{"compound": "TiNb", "space_group": "I4/mmm", "method": "r2SCAN", "volume [Å³ per atom]": 17.5}
{"compound": "AlB2N3", "space_group": "P63mc", "system": "(0001) in-plane biaxial strain of -1.5%", "method": "PBEsol", "volume [Å³ per atom]": 7.2}
{"compound": "Ga2Al2PAs3", "space_group": "Fmm2", "system": "+0.75% biaxial strain in the (001) plane", "method": "OFR2", "volume [Å³ per atom]": 22.1}
{"compound": "Rh3PtGa2", "space_group": "P2/m", "system": "(001) in-plane biaxial strain of +1%", "method": "MACE-MPA-0 (machine-learned potential)", "volume [Å³ per atom]": 14.5}
{"compound": "LiTaOsSi", "space_group": "F-43m", "method": "r2SCAN", "volume [Å³ per atom]": 13.8}
{"compound": "Mn5SbAs4", "space_group": "Immm", "method": "r2SCAN", "volume [Å³ per atom]": 18.8}
{"compound": "monoclinic gallium oxide", "method": "LDA", "volume [Å³ per atom]": 10.6, "expt.": "volume = 10.44 Å³/atom (273 K, diffraction)"}
{"compound": "Fe6TlGe", "space_group": "P4/mmm", "method": "PBEsol", "volume [Å³ per atom]": 12.6}
{"compound": "Cs2HgGeCl6", "space_group": "Fm-3m", "method": "vdW-DF3-opt2", "volume [Å³ per atom]": 29.3}
{"compound": "Ba2SrPbS4", "space_group": "P2/m", "method": "MS2", "volume [Å³ per atom]": 29.9}
{"compound": "Cu2MnSbS4", "space_group": "I-42m", "method": "HSE06", "volume [Å³ per atom]": 21.3}
{"compound": "MgCdSn2P2As2", "space_group": "P1", "system": "+3% uniaxial deformation along [100]", "method": "PET-OMat-S (machine-learned potential)", "volume [Å³ per atom]": 27.7}